r²SCAN run on calcium gallate in Fd-3m finished: volume = 11.7 Å³/atom [experimental value: CaGa2O4 (P21/c): volume = 13.29 Å³/atom (diffraction)]
r²SCAN+U run on Ni2P2O7 in C2/c finished: shear modulus = 51 GPa, Young's modulus = 127 GPa
r²SCAN run on Co2TaGe in I4/mmm finished: density = 11.93 g/cm³, energy above competing phases = 183 meV/atom, cohesive energy = 5.50 eV/atom, states at Fermi level = 0.47 per eV per atom
r²SCAN run on Hf7Si in Pnma finished: volume = 21.4 Å³/atom
r²SCAN+rVV10 run on V2MoO8 in P-1, no spin finished: bulk modulus = 41 GPa
r²SCAN run on CaB2TeO6 in Cc finished: magnetic moment = 0.00 μB/atom
r²SCAN run on WBO4 in I41/amd finished: volume = 8.8 Å³/atom
r²SCANh run on sodium orthotitanate in P-1 finished: formation energy = -2.32 eV/atom